Relaxed structures from a DFT study of Se on O's site in HfZrO4 (Cmmm)

They can include metastable forms and reference structures, such as a clean host or a free molecule. Learned potentials proposed many of the starting structures, and made any amorphous part.

A periodic cell (Hf12O47SeZr12, charge +2), relaxed in r2SCAN with forces of up to 0.24 eV/Å left:
72
Lattice="6.855 -6.8707 0 -6.855 -6.8707 0 0 0 -9.7154" pbc="T T T"
O -1.436 -10.233 -9.672
O 4.817 -6.87 -9.708
O 1.272 -3.621 -9.713
O 1.254 -10.406 -9.65
O -4.753 -6.745 -9.608
O 0.18 -1.623 -8.282
Zr 3.386 -6.844 -8.169
Zr -0.253 -3.642 -8.175
Zr -0.087 -10.132 -8.099
O 3.39 -8.934 -8.098
O 0.074 -8.165 -8.106
Zr -3.189 -6.746 -8.11
O 0.03 -5.631 -8.084
O -3.31 -4.689 -8.107
O 3.404 -4.691 -8.118
O -3.756 -8.855 -7.944
Se -0.361 -12.812 -7.127
O 4.843 -6.58 -6.632
Hf 1.171 -1.284 -6.573
O 1.3 -10.307 -6.506
Hf 3.349 -10.259 -6.47
O -1.433 -10.069 -6.46
O -1.938 -6.872 -6.46
O 2.187 -6.821 -6.457
O -4.52 -6.594 -6.484
Hf 3.442 -3.507 -6.465
O -1.407 -3.438 -6.467
O 1.244 -3.373 -6.474
Hf 0.125 -6.908 -6.42
O -3.727 -8.856 -5.006
O 3.445 -8.909 -4.9
O 0.083 -8.198 -4.852
O 0.122 -1.411 -4.884
Zr -0.045 -10.344 -4.848
Zr 3.543 -6.812 -4.838
Zr -3.223 -6.741 -4.808
O 0.002 -5.596 -4.826
O -3.396 -4.674 -4.815
O 3.466 -4.683 -4.805
Zr -0.178 -3.568 -4.785
O -0.12 -12.232 -4.394
Hf -6.781 -6.913 -3.295
O -4.704 -6.836 -3.283
O 2.167 -6.822 -3.284
O 1.288 -3.473 -3.273
Hf -3.503 -10.166 -3.234
O 1.296 -10.194 -3.2
Hf 3.338 -10.188 -3.215
O -1.437 -10.081 -3.213
Hf 0.081 -6.99 -3.206
O 4.827 -6.973 -3.228
O -2.022 -6.906 -3.161
O -1.412 -3.4 -3.19
Zr 3.505 -6.79 -1.65
O 0.026 -5.593 -1.662
O 0.011 -12.48 -1.557
Zr -0.1 -10.396 -1.635
O -3.596 -8.909 -1.576
O 3.367 -8.91 -1.578
O 0.094 -8.242 -1.568
Zr -3.491 -6.791 -1.605
O -3.506 -4.696 -1.641
O 3.435 -4.661 -1.642
Zr 0.014 -3.493 -1.633
O 0.081 -1.382 -1.591
O -2.026 -6.884 -0.065
Hf 0.059 -6.868 -0.065
O 2.121 -6.79 -0.053
O -1.435 -3.488 -0.091
Hf 0.037 -0.143 -0.053
Hf 3.324 -10.258 -0.025
Hf 3.294 -3.379 -0.002

A periodic cell (Hf24O95SeZr24), relaxed in r2SCAN:
144
Lattice="-13.71 0 0 -6.855 -6.8707 9.7154 -6.855 6.8707 9.7154" pbc="T T T"
Zr -10.236 0.012 1.619
Zr -3.199 0.06 1.62
O -11.618 -0.046 3.245
O -8.909 0.013 3.235
Hf -6.789 0.027 3.22
O -4.716 0.048 3.188
O -15.782 -0.304 3.382
Hf -13.648 -0.269 3.378
O -6.819 -1.311 4.836
O -13.718 1.28 4.838
O -6.832 1.33 4.844
O -17.068 2.133 4.817
O -10.287 2.116 4.829
Zr -13.749 3.405 4.836
Zr -6.834 -3.413 4.858
O -10.277 -2.104 4.875
O -3.502 -2.115 4.91
Zr -10.253 0.008 4.863
Zr -3.457 0.006 4.854
O -13.676 -1.384 5.04
O -15.065 -3.452 6.502
O -12.354 -3.476 6.501
O -5.523 -3.453 6.499
Hf -17.155 -3.444 6.484
Hf -10.281 -3.44 6.486
O -8.195 -3.425 6.474
O -15.793 0.034 6.491
O -8.927 0.011 6.477
Hf -6.848 -0.024 6.451
O -4.777 0.017 6.497
Hf -13.718 0.063 6.53
O -11.623 0.061 6.472
Hf -17.136 3.43 6.467
O -15.05 3.445 6.48
O -12.379 3.419 6.455
Hf -10.301 3.428 6.469
O -8.211 3.42 6.452
O -5.499 3.394 6.452
O -6.818 5.487 7.913
O -10.357 4.756 8.043
O -6.863 -5.591 8.115
O -13.687 -5.541 8.109
O -17.142 -4.755 8.125
O -10.214 -4.737 8.136
Zr -6.894 -3.465 8.118
Zr -13.704 -3.419 8.107
O -17.122 -2.104 8.1
O -10.314 -2.08 8.068
O -13.705 -1.303 8.113
O -6.831 -1.3 8.09
Zr -17.131 0.006 8.096
Zr -10.296 0.031 8.094
O -6.86 1.335 8.05
O -13.709 1.352 8.136
O -17.137 2.124 8.102
O -10.271 2.137 8.105
Zr -6.862 3.398 8.055
Zr -13.689 3.458 8.096
O -17.131 4.767 8.078
O -13.675 5.559 8.118
O -8.928 6.566 9.572
Hf -6.795 6.604 9.576
O -15.764 -6.857 9.718
Hf -13.644 -6.844 9.733
O -19.201 -3.36 9.706
Hf -17.104 -3.419 9.714
O -15.041 -3.421 9.735
O -12.35 -3.394 9.704
Hf -10.253 -3.36 9.72
O -8.194 -3.181 9.696
O -18.494 0.029 9.716
O -15.794 0.012 9.726
Hf -13.707 0.01 9.733
O -11.627 0.034 9.722
O -8.935 0.057 9.703
Hf -6.861 0.077 9.657
O -19.224 3.472 9.687
Hf -17.129 3.458 9.707
O -15.053 3.458 9.71
O -12.358 3.454 9.721
Hf -10.275 3.507 9.712
O -8.186 3.486 9.693
O -18.474 6.825 9.708
O -11.571 -6.823 9.766
Se -21.202 -5.45 11.335
O -13.697 -5.524 11.335
O -17.156 -4.751 11.335
O -10.326 -4.697 11.334
Zr -13.654 -3.42 11.335
Zr -20.412 -3.076 11.335
O -17.169 -2.094 11.335
O -10.302 -2.046 11.335
O -13.703 -1.31 11.334
O -20.617 -1.129 11.334
Zr -17.143 0.03 11.335
Zr -10.27 0.068 11.335
O -13.715 1.344 11.334
O -20.549 1.372 11.334
O -17.155 2.136 11.334
O -10.263 2.17 11.335
Zr -20.549 3.413 11.334
Zr -13.706 3.457 11.335
O -17.128 4.77 11.334
O -10.277 4.797 11.335
O -20.483 5.504 11.334
O -13.694 5.565 11.334
O -15.042 -3.421 12.934
Hf -10.253 -3.36 12.948
O -15.794 0.012 12.943
Hf -13.707 0.01 12.935
O -11.627 0.034 12.947
O -12.358 3.454 12.948
O -19.201 -3.36 12.963
Hf -17.104 -3.419 12.955
O -12.35 -3.394 12.965
O -21.904 -3.18 12.972
O -18.494 0.029 12.953
O -22.645 0.056 12.966
Hf -20.571 0.077 13.011
O -21.896 3.486 12.975
O -19.224 3.473 12.982
Hf -17.129 3.458 12.961
O -15.053 3.458 12.959
Hf -10.275 3.507 12.957
O -13.708 1.353 14.533
Zr -13.705 -3.418 14.562
O -17.122 -2.104 14.569
O -10.315 -2.081 14.6
O -20.541 -1.3 14.579
O -13.706 -1.302 14.555
Zr -17.131 0.006 14.574
Zr -10.296 0.03 14.575
O -20.571 1.335 14.618
O -23.981 2.137 14.564
O -17.137 2.124 14.567
Zr -20.572 3.398 14.614
Hf -13.718 0.063 16.138
O -22.637 0.011 16.192
Hf -20.559 -0.024 16.218
O -18.488 0.016 16.172
O -15.793 0.034 16.178
O -11.623 0.061 16.197
Zr -23.964 0.008 17.806
Zr -17.168 0.007 17.815

A periodic cell (Hf24O95SeZr24, charge +2), relaxed in r2SCAN with forces of up to 0.19 eV/Å left:
144
Lattice="-13.71 0 0 -6.855 -6.8707 9.7154 -6.855 6.8707 9.7154" pbc="T T T"
Zr -10.285 0.003 1.618
Zr -3.348 0.01 1.6
O -11.672 0.04 3.24
O -8.944 -0.003 3.233
Hf -6.837 0.006 3.231
O -4.752 0.002 3.209
O -15.77 -0.092 3.299
Hf -13.707 -0.174 3.463
O -6.848 -1.337 4.845
O -17.055 2.137 4.829
O -10.284 -2.114 4.88
O -3.452 -2.099 4.883
Zr -10.276 -0.005 4.865
Zr -3.458 0.021 4.859
O -13.763 1.31 4.862
O -6.847 1.301 4.865
O -10.238 2.095 4.856
Zr -6.816 3.43 4.863
Zr -13.798 3.454 4.884
O -13.673 -1.344 4.991
Hf -10.262 -3.455 6.493
O -8.177 -3.453 6.484
O -5.512 -3.462 6.494
Hf -17.118 -3.425 6.472
O -15.049 -3.426 6.477
O -12.347 -3.438 6.517
Hf -6.868 -0.056 6.457
O -15.798 0.026 6.49
O -11.636 0.034 6.492
O -8.94 -0.014 6.475
O -4.789 -0.009 6.494
Hf -17.141 3.432 6.483
O -12.38 3.411 6.476
Hf -10.299 3.417 6.479
O -8.199 3.406 6.456
O -5.496 3.383 6.466
O -15.06 3.45 6.521
Hf -13.723 0.079 6.581
O -6.837 5.462 7.868
Zr -6.798 -3.489 8.049
O -6.867 -5.607 8.067
O -13.72 -5.531 8.11
O -10.224 -4.757 8.139
O -17.117 -4.746 8.111
Zr -13.74 -3.423 8.091
O -17.111 -2.106 8.098
O -10.19 -2.124 8.134
O -13.722 -1.307 8.108
Zr -17.137 0.006 8.102
Zr -10.284 0.016 8.104
O -6.865 1.312 8.05
O -17.147 2.123 8.116
O -10.255 2.118 8.119
Zr -6.873 3.374 8.058
Zr -13.682 3.468 8.115
O -10.357 4.742 8.053
O -17.141 4.771 8.086
O -13.697 5.565 8.117
O -6.912 -1.36 8.152
O -13.73 1.351 8.158
Hf -6.812 6.569 9.498
O -8.959 6.577 9.593
O -15.798 -6.853 9.725
Hf -13.698 -6.849 9.734
O -11.617 -6.833 9.739
O -19.163 -3.394 9.651
Hf -17.069 -3.435 9.702
O -12.353 -3.424 9.69
Hf -10.359 -3.42 9.732
O -18.516 0.029 9.701
Hf -13.724 -0.008 9.747
O -11.638 0 9.712
O -8.94 0.053 9.721
Hf -6.88 0.096 9.68
O -12.359 3.45 9.731
O -19.24 3.536 9.703
Hf -17.134 3.464 9.714
O -15.059 3.462 9.722
Hf -10.278 3.484 9.715
O -8.188 3.526 9.701
O -18.509 6.842 9.702
O -15.031 -3.395 9.764
O -15.817 -0.046 9.754
O -8.088 -3.694 9.979
Se -21.331 -5.195 10.977
O -13.704 -5.535 11.346
O -17.154 -4.751 11.336
O -10.258 -2.081 11.304
O -13.686 -1.335 11.328
O -20.586 -1.15 11.339
Zr -17.192 0.033 11.336
Zr -10.294 0.047 11.333
O -13.727 1.329 11.33
O -20.577 1.419 11.33
O -17.176 2.126 11.334
O -10.263 2.15 11.333
Zr -13.71 3.448 11.329
Zr -20.565 3.484 11.336
O -17.148 4.771 11.347
O -13.712 5.558 11.334
O -10.369 -4.727 11.355
Zr -13.623 -3.442 11.365
Zr -20.043 -3.017 11.443
O -17.413 -2.141 11.367
O -10.3 4.778 11.351
O -20.561 5.683 11.356
O -15.01 -3.426 12.929
O -21.818 -3.216 12.921
O -15.818 -0.038 12.915
Hf -13.726 -0.016 12.921
O -11.639 0.011 12.945
Hf -17.038 -3.458 12.994
O -12.313 -3.403 12.977
Hf -10.187 -3.367 12.95
O -18.525 0.046 12.963
O -22.659 0.051 12.957
Hf -20.605 0.12 13.007
Hf -17.135 3.448 12.964
O -12.364 3.443 12.955
O -21.891 3.517 12.977
O -19.227 3.504 12.962
O -15.062 3.451 12.951
Hf -10.281 3.468 12.962
O -19.131 -3.475 13.129
O -13.711 -1.327 14.535
O -13.728 1.336 14.507
Zr -13.721 3.437 14.539
O -23.984 -2.093 14.594
O -17.104 -2.12 14.577
O -20.564 -1.279 14.567
Zr -17.15 -0.011 14.562
Zr -10.308 0.02 14.575
O -20.579 1.357 14.621
O -23.981 2.133 14.573
O -17.135 2.119 14.574
Zr -20.538 3.404 14.598
Hf -13.731 0.039 16.096
O -22.651 0.011 16.192
Hf -20.571 -0.016 16.223
O -18.503 0.006 16.166
O -15.807 0.021 16.168
O -11.635 0.046 16.186
Zr -23.98 0.008 17.799
Zr -17.163 -0.017 17.794

A periodic cell (Hf24O95SeZr24, charge +4), relaxed in r2SCAN:
144
Lattice="-13.71 0 0 -6.855 -6.8707 9.7154 -6.855 6.8707 9.7154" pbc="T T T"
O -1.961 0.007 0.057
Zr -3.443 -0.004 1.565
Zr -10.061 0.09 1.583
Hf -12.431 -1.402 3.245
O -8.812 -0.05 3.237
Hf -6.748 -0.009 3.235
O -4.68 -0.017 3.242
O -15.721 0.133 3.239
O -11.396 0.257 3.233
Se -14.064 0.718 3.159
O -10.579 -2.034 4.678
O -6.78 -1.361 4.841
O -13.883 1.34 4.799
Zr -6.867 3.404 4.839
O -17.128 -2.109 4.86
O -13.514 -1.495 4.942
Zr -17.141 0.002 4.929
Zr -10.067 0.104 4.898
O -6.848 1.275 4.877
O -17.119 2.108 4.87
O -10.198 2.143 4.882
O -11.579 0.058 6.418
O -5.509 3.375 6.449
O -12.408 -3.543 6.481
O -5.545 -3.5 6.498
Hf -17.193 -3.437 6.489
Hf -10.359 -3.404 6.489
O -8.241 -3.408 6.466
Hf -13.646 -0.092 6.505
O -8.875 -0.09 6.532
Hf -6.8 -0.099 6.46
O -15.738 -0.047 6.471
O -4.731 0.003 6.495
Hf -17.147 3.444 6.47
O -12.38 3.389 6.48
O -8.204 3.428 6.467
O -15.062 3.454 6.477
Hf -10.285 3.469 6.502
O -15.104 -3.457 6.556
Zr -6.834 3.302 8.032
O -6.786 5.455 8.001
O -13.696 -5.582 8.118
O -6.849 -5.647 8.099
O -17.152 -4.757 8.107
O -10.258 -4.737 8.066
Zr -13.692 -3.475 8.144
Zr -6.902 -3.538 8.118
O -17.183 -2.106 8.102
O -10.333 -2.11 8.101
O -6.806 -1.408 8.109
O -13.649 -1.35 8.083
Zr -17.081 0.008 8.127
Zr -10.303 0.01 8.115
O -6.843 1.243 8.07
O -13.71 1.284 8.068
O -17.129 2.134 8.13
O -10.281 2.118 8.089
Zr -13.757 3.39 8.111
O -17.209 4.77 8.105
O -10.278 4.782 8.109
O -13.654 5.507 8.104
Hf -6.774 6.609 9.535
O -8.233 3.426 9.635
O -11.565 -6.853 9.69
O -12.364 -3.476 9.739
Hf -17.155 -3.419 9.702
O -15.069 -3.429 9.717
Hf -10.298 -3.437 9.732
Hf -6.836 -0.058 9.654
O -18.467 -0.004 9.708
O -15.769 -0.031 9.727
Hf -13.689 -0.01 9.722
O -11.614 0.014 9.725
O -8.915 -0.032 9.701
O -19.272 3.343 9.708
O -12.389 3.4 9.711
Hf -10.331 3.433 9.707
Hf -17.213 3.461 9.703
O -15.105 3.49 9.747
O -15.732 6.799 9.657
Hf -13.647 6.831 9.721
O -18.465 -6.812 9.776
O -19.26 -3.564 9.779
O -8.2 -3.516 9.771
Zr -20.744 3.259 11.247
O -13.697 -5.578 11.325
O -10.265 -4.766 11.341
O -17.044 -4.737 11.321
Zr -13.732 -3.452 11.344
O -17.19 -2.112 11.345
O -10.278 -2.117 11.333
O -20.526 -1.325 11.344
O -13.691 -1.344 11.319
Zr -17.13 -0.02 11.334
Zr -10.26 -0.005 11.337
O -20.577 1.252 11.312
O -13.716 1.314 11.318
O -17.133 2.122 11.303
O -10.239 2.12 11.326
Zr -13.709 3.428 11.329
O -10.261 4.764 11.335
O -20.384 5.408 11.255
O -13.63 5.529 11.337
Zr -20.586 -3.279 11.37
O -17.436 4.837 11.514
O -19.239 -3.529 12.948
O -12.373 -3.476 12.949
Hf -13.69 -0.025 12.913
O -11.607 0.014 12.947
O -19.294 3.412 12.948
O -21.919 -3.369 12.976
Hf -17.144 -3.432 12.956
O -15.069 -3.438 12.953
Hf -10.301 -3.441 12.961
O -22.615 -0.013 12.951
Hf -20.549 0.014 12.975
O -18.478 0.039 12.952
O -15.787 0.01 12.95
Hf -17.064 3.283 12.954
O -21.933 3.418 12.954
O -12.377 3.402 12.957
Hf -10.323 3.429 12.957
O -15.07 3.463 12.956
O -13.687 -1.349 14.54
O -13.714 1.309 14.538
Zr -20.559 -3.327 14.61
O -17.184 -2.107 14.563
O -10.297 -2.112 14.578
O -20.518 -1.311 14.575
Zr -23.966 -0.006 14.562
Zr -17.13 -0.017 14.568
O -20.564 1.263 14.597
O -23.958 2.119 14.582
O -17.127 2.124 14.606
Zr -13.714 3.415 14.592
Zr -20.75 3.276 14.671
Hf -13.678 -0.007 16.091
O -22.625 -0.022 16.206
O -18.446 0.005 16.218
O -15.757 -0.029 16.169
O -11.611 0.016 16.173
Hf -20.535 -0.038 16.26
Zr -23.999 0.016 17.784
Zr -17.057 0.024 17.782

A periodic cell (Hf24O95SeZr24, charge +1, atomic moments summing to 0.7 μB), relaxed in r2SCAN with forces of up to 0.17 eV/Å left:
144
Lattice="-13.71 0 0 -6.855 -6.8707 9.7154 -6.855 6.8707 9.7154" pbc="T T T"
Zr -10.286 0.005 1.619
Zr -3.406 -0.029 1.62
O -11.658 -0.031 3.245
O -8.942 0.008 3.23
Hf -6.849 0.02 3.225
O -4.756 0.032 3.22
O -15.782 -0.186 3.286
Hf -13.691 -0.308 3.413
O -6.839 -1.32 4.833
O -13.723 1.267 4.844
O -6.846 1.322 4.846
O -17.044 2.124 4.826
O -10.278 2.118 4.837
Zr -13.725 3.403 4.84
Zr -6.828 -3.416 4.853
O -17.154 -2.109 4.884
O -10.274 -2.102 4.873
Zr -17.14 0.009 4.866
Zr -10.27 0.011 4.869
O -13.693 -1.393 5.065
Hf -6.85 -0.04 6.444
O -8.192 3.416 6.436
O -5.479 3.395 6.448
O -15.047 -3.454 6.518
O -12.335 -3.475 6.505
Hf -17.133 -3.43 6.486
Hf -10.262 -3.438 6.48
O -8.178 -3.429 6.478
O -5.505 -3.441 6.492
O -15.791 0.026 6.493
O -11.625 0.049 6.48
O -8.931 0 6.472
O -4.77 0.013 6.477
Hf -17.117 3.432 6.473
O -15.033 3.442 6.476
O -12.36 3.43 6.462
Hf -10.278 3.442 6.468
Hf -13.713 0.067 6.552
O -6.835 5.477 7.888
O -6.862 1.336 8.029
Zr -6.851 3.389 8.044
O -6.868 -5.605 8.11
O -13.701 -5.549 8.108
O -17.133 -4.753 8.117
O -10.189 -4.747 8.127
Zr -6.87 -3.468 8.115
Zr -13.672 -3.428 8.113
O -17.113 -2.103 8.103
O -10.278 -2.096 8.084
O -13.69 -1.311 8.122
O -6.826 -1.297 8.102
Zr -17.137 0.005 8.101
Zr -10.29 0.016 8.096
O -13.707 1.35 8.145
O -17.126 2.123 8.1
O -10.26 2.128 8.093
Zr -13.683 3.455 8.101
O -17.129 4.768 8.081
O -10.3 4.762 8.07
O -13.694 5.551 8.121
Hf -6.838 6.561 9.54
Hf -6.865 0.114 9.649
O -15.797 -6.862 9.723
Hf -13.704 -6.85 9.728
O -11.611 -6.838 9.733
O -19.173 -3.366 9.7
Hf -17.07 -3.426 9.713
O -15.015 -3.424 9.737
O -12.304 -3.448 9.72
Hf -10.201 -3.384 9.716
O -8.144 -3.197 9.726
O -18.496 0.04 9.716
O -15.793 0.003 9.726
Hf -13.705 0.002 9.738
O -11.62 0.025 9.721
O -8.932 0.055 9.702
O -12.347 3.447 9.719
O -19.218 3.479 9.68
Hf -17.121 3.455 9.708
O -15.047 3.458 9.714
Hf -10.266 3.455 9.706
O -8.174 3.499 9.69
O -8.927 6.682 9.667
O -18.514 6.84 9.708
O -13.703 -5.535 11.335
Se -20.979 -5.39 11.333
O -17.146 -4.753 11.335
O -10.106 -4.76 11.335
Zr -13.626 -3.43 11.334
Zr -20.33 -2.975 11.336
O -17.187 -2.097 11.335
O -10.293 -2.08 11.335
O -13.687 -1.321 11.334
O -20.623 -1.071 11.335
Zr -17.14 0.031 11.335
Zr -10.273 0.035 11.335
O -13.71 1.338 11.334
O -20.552 1.399 11.335
O -17.149 2.137 11.335
O -10.244 2.139 11.335
Zr -20.534 3.431 11.335
Zr -13.7 3.45 11.335
O -17.139 4.77 11.335
O -10.291 4.758 11.335
O -20.5 5.525 11.335
O -13.698 5.56 11.334
O -15.015 -3.424 12.932
O -12.304 -3.448 12.949
O -21.853 -3.197 12.942
O -15.793 0.004 12.943
Hf -13.705 0.002 12.93
O -11.62 0.025 12.948
O -19.172 -3.366 12.97
Hf -17.07 -3.425 12.957
Hf -10.201 -3.384 12.953
O -18.496 0.039 12.953
O -22.642 0.055 12.967
Hf -20.574 0.115 13.021
O -12.347 3.446 12.951
O -21.884 3.498 12.979
O -19.218 3.48 12.99
Hf -17.122 3.455 12.961
O -15.047 3.458 12.955
Hf -10.266 3.455 12.964
O -13.69 -1.311 14.547
O -13.707 1.35 14.524
Zr -13.672 -3.428 14.556
O -23.988 -2.096 14.585
O -17.111 -2.103 14.567
O -20.537 -1.297 14.567
Zr -17.136 0.006 14.568
Zr -10.289 0.015 14.574
O -20.572 1.336 14.64
O -23.97 2.128 14.576
O -17.125 2.124 14.569
Zr -20.563 3.39 14.625
Hf -13.714 0.068 16.117
O -22.642 0.001 16.198
Hf -20.561 -0.039 16.225
O -18.48 0.012 16.191
O -15.791 0.026 16.177
O -11.626 0.048 16.189
Zr -23.982 0.01 17.801
Zr -17.142 0.009 17.803

A periodic cell (Hf24O95SeZr24, charge +3, atomic moments summing to 0.7 μB), relaxed in r2SCAN:
144
Lattice="-13.71 0 0 -6.855 -6.8707 9.7154 -6.855 6.8707 9.7154" pbc="T T T"
O -2.01 0.008 0.035
Zr -3.479 0.014 1.558
Zr -10.062 0.103 1.593
Se -14.082 0.809 2.852
Hf -12.494 -1.357 3.191
O -8.817 -0.031 3.246
Hf -6.752 0.003 3.237
O -15.721 0.195 3.155
O -11.395 0.253 3.231
O -4.682 -0.001 3.255
O -10.565 -2.027 4.696
O -17.123 -2.085 4.849
O -6.796 -1.345 4.843
Zr -6.884 3.423 4.845
Zr -6.873 -3.443 4.877
O -13.554 -1.453 4.883
Zr -17.086 0.034 4.915
Zr -10.088 0.105 4.907
O -6.854 1.295 4.876
O -17.107 2.134 4.877
O -10.232 2.154 4.89
Zr -13.724 3.444 4.9
O -13.832 1.421 5.075
O -11.567 0.029 6.438
O -12.419 -3.499 6.477
O -5.553 -3.472 6.495
Hf -17.199 -3.408 6.487
O -15.115 -3.433 6.544
Hf -10.366 -3.379 6.489
O -8.253 -3.39 6.468
O -15.755 -0.073 6.496
O -8.874 -0.063 6.533
Hf -6.795 -0.073 6.459
Hf -13.648 -0.03 6.452
O -4.721 0.026 6.461
O -8.218 3.443 6.473
O -5.524 3.398 6.453
Hf -17.154 3.477 6.478
O -15.091 3.541 6.511
O -12.384 3.476 6.513
Hf -10.308 3.489 6.504
Zr -6.844 3.33 8.041
O -6.808 5.482 8.04
O -13.712 -5.556 8.103
O -6.865 -5.622 8.103
O -17.172 -4.737 8.102
O -10.281 -4.72 8.064
Zr -6.908 -3.516 8.117
Zr -13.712 -3.431 8.141
O -17.204 -2.092 8.108
O -10.338 -2.095 8.107
O -6.806 -1.389 8.104
O -13.665 -1.335 8.112
Zr -17.095 0.024 8.119
Zr -10.307 0.025 8.12
O -13.715 1.312 8.087
O -6.844 1.259 8.07
O -17.135 2.149 8.123
O -10.307 2.132 8.088
Zr -13.77 3.413 8.11
O -17.25 4.79 8.123
O -10.284 4.796 8.119
O -13.672 5.536 8.128
O -8.255 3.396 9.632
Hf -6.811 6.66 9.582
Hf -13.672 -6.866 9.71
O -11.594 -6.822 9.679
O -12.383 -3.462 9.741
Hf -17.174 -3.406 9.707
O -15.088 -3.419 9.72
Hf -10.319 -3.424 9.731
O -18.476 0.006 9.711
O -15.785 -0.009 9.726
Hf -13.699 0.002 9.702
O -11.621 0.033 9.731
O -8.92 -0.015 9.71
Hf -6.84 -0.044 9.662
O -19.282 3.298 9.707
O -12.403 3.421 9.723
Hf -10.35 3.445 9.709
Hf -17.234 3.467 9.71
O -18.486 -6.785 9.795
O -19.277 -3.545 9.78
O -8.222 -3.491 9.755
O -15.125 3.509 9.755
Zr -20.771 3.224 11.249
O -20.392 5.317 11.189
O -13.709 -5.554 11.336
O -17.057 -4.724 11.325
O -10.29 -4.743 11.341
Zr -13.75 -3.428 11.348
O -17.194 -2.099 11.347
O -10.3 -2.098 11.33
O -20.545 -1.326 11.336
O -13.708 -1.324 11.329
Zr -17.138 -0.006 11.333
Zr -10.27 0.011 11.341
O -20.576 1.231 11.332
O -13.731 1.334 11.326
O -17.146 2.135 11.315
O -10.247 2.134 11.331
Zr -13.732 3.447 11.326
O -10.278 4.781 11.335
O -13.644 5.555 11.334
Zr -20.622 -3.283 11.37
O -17.448 4.851 11.502
O -19.253 -3.511 12.936
Hf -13.703 -0.001 12.915
O -11.624 0.035 12.95
O -12.389 -3.455 12.953
Hf -17.164 -3.42 12.961
O -15.086 -3.427 12.958
Hf -10.317 -3.414 12.963
O -21.949 -3.303 12.984
O -22.633 -0.005 12.961
Hf -20.56 -0.034 13.002
O -18.489 0.039 12.952
O -15.801 0.029 12.954
Hf -17.087 3.313 12.961
O -21.948 3.416 12.958
O -19.305 3.448 12.953
O -12.393 3.421 12.959
Hf -10.338 3.447 12.958
O -15.087 3.481 12.961
O -13.705 -1.331 14.546
O -17.184 -2.093 14.561
O -10.339 -2.088 14.581
O -20.531 -1.318 14.595
Zr -23.983 0.014 14.568
Zr -17.151 -0.003 14.567
O -20.58 1.273 14.593
O -13.73 1.324 14.555
O -23.987 2.138 14.586
O -17.148 2.139 14.607
Zr -20.741 3.291 14.666
Hf -13.703 -0.001 16.111
O -22.654 -0.009 16.216
O -18.467 0.015 16.212
O -15.778 -0.013 16.17
O -11.636 0.029 16.178
Hf -20.561 -0.052 16.251
Zr -24.035 0.035 17.794
Zr -17.086 0.038 17.776
O -22.609 -0.042 19.367
